We ran r²SCAN on PrGeSi (I41md) and found that its bulk modulus B is 75 GPa.
We ran derived from AMSET without the carriers' screening of phonons (r²SCAN's bands fitted to HSE06's, with spin-orbit coupling), and from the phonons' Boltzmann equation (r²SCAN+rVV10) on Bi3InS6 (R3m) and found that its ZT_max (n-type, T = 600 K, κph scaled from 300 K) is 0.2.
When trigonal Hf2CN4 (P-3m1, No. 164) is calculated with rev-vdW-DF2, the average volume per atom is 12.3 Å3/atom.
When cubic antiperovskite Ca3PN is calculated with r²SCAN+rVV10, the average volume per atom is 20.6 Å3/atom. As measured, Ca3PN (Pm-3m) has a volume of 21.16 Å³/atom (diffraction).
When cubic Ru3HoC (Pm-3m, No. 221) is calculated with r²SCAN (remark: 4f levels left out), the calculated energy band gap is 0.00 eV.
When Ti5Al2Sn (I4/mmm) is calculated with r²SCAN, the average volume per atom is 17.1 Å3/atom.
When orthorhombic NbHfAs(001) (Pnma, No. 62) is calculated with r²SCAN, the work function is 4.15 eV.
When ZnBeTe2 (I-42d) is calculated with r²SCAN, the average volume per atom is 25.5 Å3/atom.
We ran r²SCAN+DMFT at 600 K with a fixed double counting, paramagnetic, with an assumed rate for phonons on tetragonal Fe2HoSi2 (I4/mmm, No. 139) and found that its electrical resistivity at 600 K from dynamical mean-field theory is 99 μΩ·cm.
We ran phonons at Γ and the response to a field (r²SCAN) on orthorhombic ordered Sn0.875Ge0.125O2 (Immm, No. 71) and found that its static dielectric constant used in AMSET is 11.9 and its effective polar-mode energy Epo is 71 meV.
We ran r²SCAN on orthorhombic MoNbB(001) (Cmcm, No. 63) and found that its work function is 3.76 eV.
We ran r²SCAN0 on tetragonal Ag2TeF6 (P42/mnm, No. 136) and found that its average volume per atom is 17.1 Å3/atom.
When B4 MgSe is calculated with HSE, the calculated direct gap Eg^dir is 3.69 eV. In experiments on MgSe (zinc blende, F-43m), the band gap is 4.05 eV (300 K).
When monoclinic Cu2SiSe3(110) (Cc, No. 9) is calculated with r²SCAN+D4, the surface energy is 0.50 J/m^2.
We ran HSE on orthorhombic Hg2TlCsS4 (I222, No. 23) and found that its magnetic moment is 0.00 Bohr magnetons per atom.
When tetragonal ZnSrAsF (P4/nmm, No. 129) is calculated with r²SCAN+rVV10, the largest eigenvalue of κ_lat (r2SCAN, phonon BTE, T = 300 K) is 5.42 W m⁻¹ K⁻¹ and the gain in phonon thermal conductivity at 300 K on removing isotope scattering (r2SCAN with a dispersion correction) is 0.64 %.
When monoclinic Bi2Te2O7 (C2/m, No. 12) is calculated with HSE, the average volume per atom is 17.6 Å3/atom.
When orthorhombic W3Sc2O12 is calculated with r²SCAN with independent particles and HSE06's gap, the Abbe number Vd is 33.7, the spread in the absorption edge across light polarizations is 0.04 eV, the high-frequency dielectric constant ε∞ in the independent-particle approximation is 3.17, the photovoltaic efficiency limit for an absorber thickness of 500 nm is 0.0 % and the abs. coeff. (589 nm) is 0.00 per μm.
We ran r²SCAN+rVV10 on trigonal Ga2Mg2Se2S3 (P-3m1, No. 164) and found that its formation energy is -1.18 eV/atom.
We ran r²SCAN on Sc4PdZn3 (Im-3m) and found that its bulk modulus B is 92 GPa.
We ran linear response in r²SCAN on monoclinic Ni7Ge3 (C2/m, No. 12) and found that its λ is 0.28.
When monoclinic BiSe2 (C2/m, No. 12) is calculated with r²SCAN+rVV10, the largest eigenvalue of κ_lat (r2SCAN, phonon BTE, T = 300 K) is 1.97 W m⁻¹ K⁻¹.
When rhombohedral Sn2Nb3Ti3 (R32, No. 155) is calculated with r²SCAN, the density ρ is 7.49 g/cc, the energy relative to competing phases is 44 meV atom⁻¹, the E_coh per atom is 5.26 eV/atom and the D(EF) is 1.26 per eV per atom.
We ran r²SCAN on monoclinic Bi2PdNiSr (P21/m, No. 11) and found that its ρph(300 K) along the best-conducting direction (r2SCAN) is 27.91 μΩ·cm.
We ran r²SCAN on monoclinic MoNa3N3 (Cc, No. 9) and found that its clamped-ion permittivity ε∞ computed with the r2SCAN functional is 4.59.
We ran r²SCAN on trigonal Zn2RhEr3 (P-3m1, No. 164) and found that its London magnetic penetration depth of the defect-free crystal (r2SCAN plus any SOC correction) is 60 nm, its coherence length ξ of the defect-free superconductor from r2SCAN, with any correction for spin-orbit interaction is 1411 nm, its λep⟨(ħω)²⟩ in r²SCAN, including any correction for spin–orbit coupling is 65 meV² and its logarithmic average phonon frequency ω_log is 10.2 meV.
When rhombohedral Pt2Te3(0001) (R-3m, No. 166) is calculated with r²SCAN+rVV10, the surface energy is 0.25 J/m^2.
When VMo2O6 (P42/mnm) is calculated with r²SCAN+rVV10, the density ρ is 5.93 g/cc, the energy relative to competing phases is 29 meV atom⁻¹, the E_coh per atom is 6.09 eV/atom and the D(EF) is 0.31 per eV per atom.
We ran r²SCAN+DMFT at 600 K with a fixed double counting on Co2CuGe2 (Pmma) and found that its relative change in ρ at one-tenth of the assumed scattering rate is 82 %.
When the (111) surface of In2Ga (I4/mcm) is calculated with r²SCAN+rVV10 (remark: perhaps lowered by a distortion), the surface energy is 0.55 J/m^2.
When monoclinic AgCsTe3(010) (C2/c, No. 15) is calculated with r²SCAN+rVV10, the IP is 3.93 eV.
We ran r²SCAN on α-Mg2C3 and found that its magnetic moment is 0.00 Bohr magnetons per atom.